Simulation summary

| compound | symmetry | case | theory | remark | result | experiment |
|---|---|---|---|---|---|---|
| CrMg2N4Sr | Pmn21 | S-for-N substitution (site 1 of 3), 1 in 16 | GW (G0W0@r2SCAN) | - | calculated gap between filled and empty levels 1.461 eV | - |
| AlRu3Sc2 | Cmmm | - | PET-MAD-S 1.6 (machine-learned potential) | - | energy of formation -0.61 eV/atom | - |
| Au3Cu2(001) surface | Immm | 22.5 Å film | TM | doubtful: it includes the strain energy of another functional's geometry | surface energy 1.50 J/m2 | Cu0.4Au0.6 (alloy): mean surface energy 0.91 J/m² (1123 K) |
| 1T-VS2 | P-3m1 | In substituting for V, 1 in 9 | DFT (LDA) | - | density of states within about 0.4 eV of the Fermi level 0.725 states/eV per atom; net spin moment of the cell 0.000 μB; largest spin moment on one atom 0.000 μB | - |
| Ba2Au4Ga3Sb | P-4m2 | Sn substituting for Sb, 1 in 4 | r2SCAN+SOC | doubtful: it includes the strain energy of another functional's geometry | substitution energy -0.06 eV | - |
| CdPbSe4Sn2 | Pmmm | - | PET-OMat-S (machine-learned potential) | - | energy of formation -0.47 eV/atom | - |
| NiO2F | C2221 | (110) surface, 7.9 Å film | DFT-HSE06 | doubtful: the run may have ended in a false, metastable or unconverged electronic or spin state | net moment 0.46 μB/atom | - |
| orthorhombic silver gallium sulfide | - | - | SevenNet-0 (machine-learned potential) | - | energy of formation -0.51 eV/atom | AgGaS2 (I-42d): formation enthalpy -302.8 kJ/mol, or -0.7846 eV/atom (298 K, EMF) |
| TiCoAl4 | Amm2 | neutral Al-on-Co antisite, 36-atom cell, from the pure elements | PET-OMat-S (machine-learned potential) | - | defect formation energy 0.86 eV | - |
| RbTe | Pbam | Ba-for-Rb substitution, 1 in 16 | r2SCAN+D4 | - | substitution energy -0.76 eV | - |
| CuGeSr(11-20) surface | P63/mmc | 4.1 Å film | DFT (LDA) | - | density of states within about 0.2 eV of the Fermi level 1.188 states/eV per atom | - |
| Ir3MgV2(101) surface | P4/mmm | 8.2 Å film | DFT-PBEsol | - | density of states within about 0.2 eV of the Fermi level 0.881 states/eV per atom | - |
| Pd3AgCu2 | P4/mmm | neutral Cu vacancy, 24-atom cell | DFT-PBEsol | doubtful | density of states within about 0.4 eV of the Fermi level 1.198 states/eV per atom | - |
| AgAl3Y4 | P4/mmm | - | OFR2 | - | density of states within about 0.2 eV of the Fermi level 0.596 states/eV per atom | - |
| Rh4Sr3Zn2(110) surface | C2/m | 8.0 Å film | DFT-PBEsol | - | surface energy 1.10 J/m2 | - |
| InMgSc3(001) surface | Cmcm | 9.3 Å film | DFT-r2SCAN | - | surface energy 1.18 J/m2 | - |
| magnesium zirconate (MgZrO3) | R-3 | (0001)-oriented surface, 9.4 Å film | DFT (LDA) | doubtful: it includes the strain energy of another functional's geometry | surface energy 1.56 J/m2 | - |
| Mo2Si6W(001) surface | Fmmm | 6.8 Å film | DFT-HSE06 | - | work function 4.21 eV | - |
| Pb4Cd2S3Se3 | C2/m | (010) surface, 6.2 Å film | PET-OMat-S (machine-learned potential) | - | surface energy 0.44 J/m2 | - |
| GeI2La2 | R-3m | 2D slab, 3 layers | r2SCAN+D3(BJ) | - | electron affinity 4.42 eV | - |
| B3CCr8 | P422 | - | DFT-r2SCAN | - | density 7.003 g/cm³; mean distance to the nearest neighbour 2.140 Å; lattice constant a 5.072 Å; lattice constant c 4.245 Å; mean distance from B to its 10 nearest neighbours 2.164 Å; mean distance from C to its 10 nearest neighbours 2.144 Å | - |
| IrGe | Pnma | (100) surface, 13.9 Å film | r2SCAN+D3(BJ) | - | work function 4.86 eV | - |
| digallium pentatelluride (Ga2Te5) | I4/m | - | TASK | - | calculated widest gap near the Fermi level 1.759 eV; calculated gap between filled and empty levels 1.759 eV | Ga2Te5 (I4/m): smallest direct gap 1.36 eV (film, optical absorption corrected for scattering) |
| AuGa2Pd2 | P4/mbm | Zn-for-Au substitution, 1 in 6 | DFT-HSE06 | doubtful | density of states within about 0.4 eV of the Fermi level 0.204 states/eV per atom | - |